DFT-PBE gives GdPt2AgZn2 (Imm2) an energy of formation of -0.69 eV/atom.
DFT-PBE predicts that Hf5CN4 (#166) (remark: doubtful: it includes the strain energy of another functional's geometry) has an energy of formation of -1.62 eV/atom.
DFT-PBEsol gives NaLiS2 (#194) (remark: doubtful) a hole mass (harmonic mean over directions) of 0.837 m_e.
Measurements on Au (Fm-3m) find a volume of 16.88 Å³/atom (293 K, diffraction). RPBE gives fcc gold a volume of 18.8 Å³/atom.